First-principles data

Compound, Space group, Theory, Mean atomic volume [Å³ per atom], lab value
HfCoSiH, P4/nmm, r2SCAN meta-GGA, 11.1, -
Ba2CuSbO6, "P4/mmm, no. 123", r2SCAN meta-GGA, 13.2, -
Hf3Co2IrSn3, "P-62m, no. 189", r2SCAN meta-GGA, 18.1, -
Rb2AgC3, "R3m, no. 160", r2SCAN meta-GGA, 29.6, -
GdPt8, "R-3m, no. 166", GGA-PBE, 18.5, -
LiBePO4, "I-4, no. 82", HSE06 hybrid DFT, 9.8, -
cotunnite-type PbBr2, -, r2SCAN meta-GGA, 31.6, volume 30.32 Å³/atom (diffraction)
pyrochlore Ca2Ru2O7, -, r2SCAN meta-GGA, 12.1, -
CsPaF6, "R-3, no. 148", GGA-PBEsol, 19.9, -
H3P3O2Cl8, "P1, no. 1", r²SCAN+D4, 23.9, -
Zr3O, "P6322, no. 182", GGA-PBEsol, 17.4, Zr3O (R-3c): volume 17.83 Å³/atom (diffraction)
Sc2Ni6B, "Fm-3m, no. 225", r2SCAN meta-GGA, 11.8, -
AlB2-type HfB2, -, GGA-PBE, 10.0, volume 9.90 Å³/atom (diffraction)
Zr5Ge3Si, "P63/mcm, no. 193", r2SCAN meta-GGA, 18.9, -
W2OsB2, "P4/mbm, no. 127", r2SCAN meta-GGA, 11.2, -
NaTaS3, C2/m, r2SCAN meta-GGA, 22.8, -
LiFe(O2)2, "P42/n, no. 86", HSE06 hybrid DFT, 13.6, -
Y2Ni2Pb, "P4/mbm, no. 127", r2SCAN meta-GGA, 20.3, -
SrSi, "Pnma, no. 62", r2SCAN meta-GGA, 27.6, SrSi (Cmcm): volume 27.64 Å³/atom (diffraction)
Ga8B9N9Se8, "R-3m, no. 166", r²SCAN+rVV10, 16.5, -
MnInSn, "P4/nmm, no. 129", r2SCAN meta-GGA, 22.1, -
Pt(BF4)F, "P4/n, no. 85", r2SCAN meta-GGA, 12.9, -
SmHg2Ga2, "I4/mmm, no. 139", GGA-PBEsol, 20.9, -
LaGeTaO6, "P312, no. 149", GGA-PBE, 13.6, -
Ba2PdO3, Immm, r2SCAN meta-GGA, 17.5, volume 17.39 Å³/atom (diffraction)
Sc3Ti5Nb8, Pm-3m, r2SCAN meta-GGA, 18.5, -
VBO4, "I41/amd, no. 141", GGA-PBE, 8.1, -
Ni2Fe5OsO12, "R32, no. 155", r²SCAN+U, 10.2, -
Ac2SeF4, "R3m, no. 160", r²SCANh, 18.4, -
K4SeBr2, "R-3m, no. 166", r²SCAN+rVV10, 40.7, -
CeTiGe, P4/nmm, GGA-PBE, 22.0, -
barite-type KClO4, -, r²SCAN+rVV10, 14.3, "volume 14.80 Å³/atom (120 K, diffraction)"